DFT-PBEsol gives the Pb_{Li} defect in O3-lithium cobalt oxide (1 in 7) a net spin moment of the cell of 1.003 μB and a largest spin moment on one atom of 0.150 μB.
DFT-PBE predicts that the Hf_{Sn} defect in Heusler LiAg2Sn (Fm-3m) (1 in 8) has a density of states within about 0.4 eV of the Fermi level of 0.296 states/eV per atom.
DFT-r2SCAN gives rhombohedral MoAsF (R3m) an electron effective mass of 0.84 electron masses.
WC predicts that the (110) surface of chalcopyrite CdSnAs2 (I-42d) (8.7 Å film) (remark: doubtful: it includes the strain energy of another functional's geometry) has a surface energy of 0.51 J/m².
DFT-PBEsol predicts that tetragonal dinickel boride(100) (I4/mcm) (9.8 Å film) has a surface energy of 3.13 J/m².
PW91 gives monoclinic Sn2GeSi21 (Cm) (remark: doubtful: it includes the strain energy of another functional's geometry) an energy of mixing from SnSi7 and GeSi7 in the Cm structure of -1.612 meV/atom.
DFT-HSE06 predicts that silicon(001) (5.4 Å film, hydrogen-capped) has an electron affinity of 3.10 eV.
PET-MAD-S 1.6 (machine-learned potential) predicts that Pb2SnSe3 (Immm) has a formation energy of -0.59 eV per atom.
DFT-PBEsol predicts that trigonal Zr2VN3 (P-3m1) (remark: doubtful) has a volume of 10.7 Å³ per atom.
DFT (LDA) gives the O_{N} defect (site 4 of 4) in trigonal WMoN2 (P3m1) (1 in 16) a lattice constant a of 2.818 Å, a lattice constant c of 11.36 Å, a mean distance from the doped site to its 6 nearest neighbours of 2.193 Å and a change in volume per atom of 0.256 %.
PW91 gives trigonal GeSiCSn(11-20) (P3m1) (7.5 Å film) an ionization energy of 4.59 eV.
DFT-r2SCAN predicts that hexagonal Cu3Ga (P63/mmc) has a density of states within about 0.2 eV of the Fermi level of 0.283 states/eV per atom.
DFT-PBEsol predicts that tetragonal HfNbN2 (P4/mmm) has a highest zone-centre vibration of the computed cell of 527.2 cm⁻¹.
optB88-vdW predicts that hexagonal molybdenum phosphide(11-20) (9.6 Å film) has a density of states within about 0.2 eV of the Fermi level of 0.887 states/eV per atom.
DFT-PBE predicts that rhombohedral cesium hexafluoroarsenate(11-20) (R-3) (3.7 Å film) has an electron affinity of 3.10 eV.
DFT-PBE gives In2GaAsSb2 (Imm2) a lowest optical phonon at the zone centre (negative if imaginary) of 39.10 cm⁻¹.
DFT-PBEsol predicts that a neutral Sn vacancy (next to 4 Ge) in Sn2Ge5Si (P3m1) (32-atom cell) has a mean outward shift of the defect site's first shell of neighbours of -0.530 Å and a largest shift of a host atom of 0.600 Å.
HSE06@PBE gives a 2D slab of monoclinic SnSSe (Pm) (1 layer) an electron affinity of 5.10 eV.
DFT-PBEsol gives monoclinic IrCoSi2(100) (P21) (9.1 Å film) a mean distance to the nearest neighbour of 2.312 Å, a distance between the film's outermost nuclei of 8.123 Å and a shortest distance between two atoms of 2.264 Å.
DFT-r2SCAN gives the Ga_{Si} defect (next to 4 Si and 4 Ti) in orthorhombic ZrTi3Si8 (Amm2) (1 in 24) a lattice constant a of 7.176 Å, a lattice constant b of 3.582 Å, a lattice constant c of 13.92 Å, a mean distance from the doped site to its 8 nearest neighbours of 2.640 Å and a change in volume per atom of 0.356 %.
DFT-PBE predicts that alpha-Na2MgPb has a lattice constant a of 5.144 Å, a lattice constant c of 10.21 Å, a density of 3.938 g/cm³, a mean distance to the nearest neighbour of 3.166 Å and a shortest distance between two atoms of 2.970 Å. Experimentally, Na2MgPb (P63/mmc) has a = 5.11 Å (single crystal, 293 K, single-crystal X-ray diffraction).
HSE06@PBE predicts that orthorhombic Li4SrCaNb4O14 (Amm2) has a theoretical band gap of 3.95 eV.
DFT-PBEsol gives tetragonal cesium silver antimony iodide (P4/mmm) a formation energy of -0.98 eV per atom.
DFT-PBE gives tetragonal In5P3As2(100) (I-4m2) (8.4 Å film) an electron affinity of 3.97 eV.
DFT-PBEsol gives a 2D slab of TaMoTeSe3 an energy of mixing from TaMoTe4 and TaMoSe4 as such sheets of -4.246 meV/atom.
DFT-PBEsol gives tetragonal Si5C2Ge3 (I-4m2) a formation energy of 0.24 eV per atom.
RPBE+SOC predicts that GeSe2 (P-3m1) has a density of states within about 0.2 eV of the Fermi level of 0.256 states/eV per atom and a mean Fermi velocity of 3.199 10⁵ m/s.
PBE+D3(BJ) predicts that tetragonal CaGeN2(110) (I-42d) (3.8 Å film) has an ionization energy of 4.14 eV.
DFT-r2SCAN gives triclinic SnGeS3Se (P1) a mean distance from Ge to its 4 nearest neighbours of 2.257 Å.
DFT-r2SCAN gives body-centered cubic tantalum a density of states within about 0.4 eV of the Fermi level of 1.235 states/eV per atom, a shear modulus (Hill average) of 64.76 GPa, a Young's modulus (Hill average) of 175.5 GPa, an elastic constant C11 of 271.6 GPa, an elastic constant C12 of 167.3 GPa and an elastic constant C44 of 74.86 GPa. In the lab, it shows a shear modulus of 69.2 GPa (bcc, polycrystal, 298 K), a Young's modulus of 186.33 GPa (bcc), a C11 of 267 GPa (single crystal, 300 K), a C12 of 154.46 GPa (cubic, single crystal, 298 K) and a C44 of 82 GPa (single crystal, 300 K).
DFT-PBEsol predicts that a neutral K vacancy in rock-salt KCl (Fm-3m) (32-atom cell) (remark: doubtful) has a net spin moment of the cell of 0.932 μB.
rev-vdW-DF2 gives the Vac_{N}× defect (site 3 of 4) in orthorhombic Ta5NbN6 (Pmm2) (24-atom cell) a density of states within about 0.4 eV of the Fermi level of 0.257 states/eV per atom.